First-principles data

## Cd3 Mg1 S2 Se2 [R3m]
MACE-MPA-0 (machine-learned potential) results
remark: without LO-TO splitting
top optical phonon: 305 cm-1

## Hg4 S1 Se2 Te1 [P1], neutral vacant selenium site (site 1 of 2), 32-atom cell, from the pure elements
r²SCAN+D3(BJ)-ATM results
defect formation energy: 1.29 eV

## Ca1 F6 Sn1 [Fm$\bar{3}$m], (001) facet, 12.7 Å film
HSE12s results
electron affinity: 3.52 eV

## Au1 La5 Rh2 [Fmmm], neutral vacant rhodium site (site 1 of 2), 32-atom cell, from the pure elements
PET-OMat-S (machine-learned potential) results
defect formation energy: 2.26 eV

## Ga2 In1 N5 Sc2 [C2/m]
HSE06 results
calculated band gap: 3.18 eV

## Bi4 Se5 Te1 [Cm]
optB86b-vdW results
remark: doubtful: the gap is so narrow that the bands may be inverted
mean electron mass: 0.16 m_e

## Ag6 Al1 In1 [P4/mmm], substitutional lead on the silver site (next to 8 Ag, 2 Al and 2 In), 1 in 24
r2SCAN results
lattice constant a: 4.155 Å
lattice constant c: 8.300 Å
mean distance from the doped site to its 12 nearest neighbours: 3.033 Å
change in volume per atom: 2.442 %

## Al2 Mo1 Ti3 [P$\bar{3}$m1], (11$\bar{2}$0) facet, 8.9 Å film
LDA results
work function: 4.72 eV

## Pd3 Te10 Zr2 [P$\bar{1}$], neutral palladium antisite on the tellurium site (site 1 of 5), 30-atom cell
HSE06 results
density of states within about 0.4 eV of the Fermi level: 0.300 states/eV per atom

## Ba1 F6 V1 [R$\bar{3}$m], substitutional indium on the vanadium site, 25% In
SOGGA results
net spin moment of the cell: 2 μB
largest spin moment on one atom: 0.659 μB

## Ca1 Pt2 Y1 [P4/mmm], neutral platinum antisite on the yttrium site, 32-atom cell, from the pure elements
HSE06 results
remark: doubtful: it includes the strain energy of another functional's geometry
defect formation energy: 2.38 eV

## Nb1 Pd1 S6 Ta1 [Cm]
rVV10 results
energy of formation: -0.95 eV/atom

## Co1 Mg2 Sc2 [I4/mmm], (001) facet, 10.0 Å film
LDA results
remark: doubtful: it includes the strain energy of another functional's geometry
surface energy: 0.80 J/m2

## Cd4 Mg1 S3 Se2 [Cm], substitutional bismuth on the cadmium site (next to 4 Se), 1 in 12
r²SCAN+rVV10 results
net spin moment of the cell: 1 μB
largest spin moment on one atom: 0.318 μB

## GdTl9Te6 [I4/m]
PBEsol results
largest spin moment on one atom: 6.923 μB

## Hf3 Ni2 Ti2 Zr1 [I4mm]
PET-OMat-S (machine-learned potential) results
energy of formation: -0.20 eV/atom

## Nb1 Te4 [C2/c], substitutional gold on the niobium site, 1 in 6
PBEsol results
remark: doubtful
substitution energy: 2.97 eV

## Au1 Ni1 Pd1 Sn2 [P3m1], substitutional bismuth on the tin site (next to 3 Ni and 3 Pd), 1 in 12
r2SCAN results
substitution energy: 0.91 eV

## Zr5Ru [C2/m], (100) surface, 5.1 Å film
PBEsol+DMFT results
largest lasting moment of a d shell in the paramagnet: 0.094 μB
largest instantaneous moment of a d shell: 1.508 μB
mass enhancement of the quasiparticles: 1.013

## TiIrP [P-62m], (10-10) surface, 21.5 Å film
vdW-DF2 results
remark: doubtful: it includes the strain energy of another functional's geometry
surface energy: 1.60 J/m2

## EuCuGa3 [I4mm], (100) surface, 8.4 Å film
HSE06 results
remark: not the ground state
largest spin moment on one atom: 6.995 μB

## brownmillerite Ca$_2$Al$_2$O$_5$
r2SCAN results
lattice constant a: 14.37 Å
lattice constant b: 5.404 Å
lattice constant c: 5.228 Å
expt.: a = 14.469 Å (powder, Rietveld refinement, on the paper's own axes)

## Hg4 Mg1 Se1 Te4 [Imm2], (100) facet, 9.1 Å film
HSE06 results
electron affinity: 3.99 eV

## CaZn2GaAl [I-4m2], In substituting for Zn, 1 in 10
HISS results
density of states within about 0.4 eV of the Fermi level: 0.239 states/eV per atom

## Ca1 Cu1 O2 [Cmmm], (110) facet, 18.9 Å film
optB86b-vdW results
density of states within about 0.2 eV of the Fermi level: 0.489 states/eV per atom

## Hf1 O7 Sc2 Si1 [Cm]
HSE06 results
lattice constant a: 6.523 Å
lattice constant b: 8.693 Å
lattice constant c: 5.175 Å

## Bi1 Se4 Te1 [P2/m]
rVV10 results
energy of formation: -0.07 eV/atom

## Nb4Mo [I4/m], (110) surface, 10.3 Å film
HSE06 results
calculated band gap: 0.00 eV

## Pt2AuSn4 [R-3m], (10-11) surface, 11.3 Å film
BEEF-vdW results
remark: doubtful: it includes the strain energy of another functional's geometry
surface energy: 0.59 J/m2

## Bi1 In1 Ni1 [F$\bar{4}$3m], (110) facet, 6.7 Å film
optPBE-vdW results
density of states within about 0.2 eV of the Fermi level: 0.678 states/eV per atom

## Au1 Mg2 Pd9 [P4/mmm], neutral magnesium antisite on the palladium site (site 1 of 4), 24-atom cell, from the pure elements
PBEsol results
defect formation energy: -1.63 eV

## In4Ga2AlP7 [R3m], neutral P vacancy (site 3 of 7), 42-atom cell
HSE06 results
remark: doubtful
calculated widest gap near the Fermi level: 0.731 eV
net spin moment of the cell: 1 μB